According to PET-OMAD-S (machine-learned potential), AlB5N5P (P3m1, no. 156) (remark: doubtful: it includes the strain energy of another functional's geometry) has a ΔHf of -0.44 eV atom⁻¹.
At the HSE06@PBE level, a 2D sheet of WTe2 (uniaxial strain of -1.6% in the sheet plane, transverse to the shortest primitive vector) (remark: doubtful: the step to a band edge, which was taken from another method's bands, may not hold here) shows a calculated band-gap energy of 1.70 eV.
According to GGA-PBEsol, Sn2GeSiTe8 (P-42m) has a density ρ of 6.033 g/cm³, a mean nearest-neighbour (NN) spacing of 2.684 Å, a unit-cell edge length a of 6.734 Å, a c lattice constant of 8.250 Å and a d_avg (Te site to first-shell neighbours) of 2.957 Å.
At the PET-OMat-S (machine-learned potential) level, Mg3PCl3 (Pm-3m, no. 221) shows a speed of sound (longitudinal, polycrystalline) of 6.486 km s⁻¹, an aggregate shear-wave velocity VS of 3.844 km s⁻¹ and a Debye temperature (elastic) of 462.7 K.
According to PW91, ordered Sc0.5Al0.5N (P4/mmm, no. 123) (remark: without LO-TO splitting) has a highest Γ-point phonon frequency of 621 1/cm.
According to PBE+D3, ordered Sn0.5Si0.5O2 (Cmmm, no. 65) (+1% [100] uniaxial strain) has an E(ε) − E(0) of 1.227 meV per atom and a longitudinal stress in uniaxial tension (+) or compression (−) of 3.737 GPa.
According to PET-OMat-S (machine-learned potential), Co3Pt2Ni3 (P4mm, no. 99) has a C44 of 131.5 GPa.
According to GGA-PBE, Ru2CoNi (P3m1, no. 156) (with the lattice vectors of Ru2IrNi) has a net magnetization of 0.55 μB per atom.
According to PW91, KScTi2O6 (Amm2, no. 38) (remark: doubtful: it includes the strain energy of another functional's geometry) has a ΔHf of -3.02 eV atom⁻¹.
At the GGA-PBE level, HfZr3CN3 (R3m, no. 160) (under biaxial strain of +1.2% in the (0001) plane) shows a (0001) out-of-plane strain of -0.843 %.
At the LAK level, Co2Al3 (R-3m) shows a net magnetization of 0.52 μB per atom.
According to optB88-vdW, AuTlSe2 (I-4m2, no. 119) (under biaxial strain of +1% in the (001) plane) has a cell volume per atom of 26.9 Å³/atom.
At the GGA-PBEsol level, ordered Mg0.25Zn0.75O (R3m, no. 160) (remark: doubtful) shows a static k value of 8.9.
At the PBE+D3(BJ) level, ScSbSe2Te (R3m, no. 160) shows a cell volume per atom of 26.6 Å³/atom.
According to PBE+D3(BJ), SbSI (Pnma, no. 62) (remark: doubtful) has an orientationally averaged effective hole mass (harmonic average) of 0.589 m_0.
At the GGA-PBEsol level, CdS (P63mc) (remark: without LO-TO splitting) shows a highest Γ-point phonon frequency of 296 1/cm. Measurements on CdS (F-43m) find a highest zone-centre phonon of 246 cm⁻¹ (film, 4.1 nm, 100 K, in situ resonant Raman).
According to mBJ, LiNi2InF8 (I422, no. 97) has a net magnetization of 0.33 μB per atom.
At the LDA+U level, BaSrMn2O6 (P-6m2, no. 187) (spin-restricted) (remark: doubtful: it includes the strain energy of another functional's geometry) shows an energy difference ΔE with respect to the ferromagnetically initialised state of 2392 meV per Mn atom.
According to HSE06@PBE, TeSO6 (R-3, no. 148) has a calculated lowest direct band-gap energy E_dir of 2.917 eV.
According to PET-OMat-S (machine-learned potential), CuFeSe2 (R-3m) (started as R-3m) has a lowest optical phonon frequency at Γ (imaginary shown as negative) of 70.46 1/cm.
At the HSE level, CuI (P3m1, no. 156) shows a calculated band-gap energy of 2.85 eV. Measurements on CuI (F-43m) find a band gap of 2.95 eV (298 K).
At the PET-OMAD-S (machine-learned potential) level, Ti3WGe3Si5 (P2, no. 3) (remark: without LO-TO splitting) shows a highest Γ-point phonon frequency of 403 1/cm.
At the SevenNet-l3i5 (machine-learned potential) level, HfGeO4 (Pc, no. 7) shows a cell volume per atom of 10.7 Å³/atom. In the lab, HfGeO4 (I41/a) shows a volume of 10.34 Å³/atom (diffraction).
At the PET-MAD-S 1.6 (machine-learned potential) level, CrSi2 (P6_422, no. 181) (-1.2% [0001] uniaxial strain) shows an E(ε) − E(0) of 1.809 meV per atom and a longitudinal stress in uniaxial tension (+) or compression (−) of -4.261 GPa.
According to HSE06@PBE, InI (Cmcm, no. 63) has a calculated band-gap energy of 1.68 eV.
At the LDA level, ordered CdS0.2Te0.8 (R3m, no. 160) (remark: doubtful: it includes the strain energy of another functional's geometry) shows a ΔHf of -0.37 eV atom⁻¹.
According to GGA-PBEsol, IrCu2Al6 (P2/m) (at 4 GPa) has a DOS within ~0.2 eV of EF of 0.320 states/eV per atom.
At the PBE+D3(BJ) level, TaSnS4 (P2/m, no. 10) (with the lattice vectors of TaPtS4) shows a mean nearest-neighbour (NN) spacing of 2.452 Å and an average of the 6 shortest interatomic distances from the Sn site of 2.546 Å.
At the r²SCAN level, ZrNbCN (Pmm2, no. 25) shows a cell volume per atom of 12.1 Å³/atom.
According to r²SCAN, PdCo2Si6 (P-3m1, no. 164) has a density ρ of 5.359 g/cm³, a mean nearest-neighbour (NN) spacing of 2.286 Å, a unit-cell edge length a of 3.774 Å, a c lattice constant of 9.868 Å and an average of the 8 shortest interatomic distances from the Pd site of 2.497 Å.
At the SevenNet-0 (machine-learned potential) level, Al4HfZrC5 (R3m, no. 160) (under biaxial strain of +2% in the (0001) plane) shows a cell volume per atom of 12.4 Å³/atom.
According to GGA-PBEsol, W3MoO12 (I4mm) (-2% biaxial strain in the (001) plane) has an E(ε) − E(0) of 15.75 meV per atom and a ⟨σ∥⟩ (tension positive) of -8.636 GPa.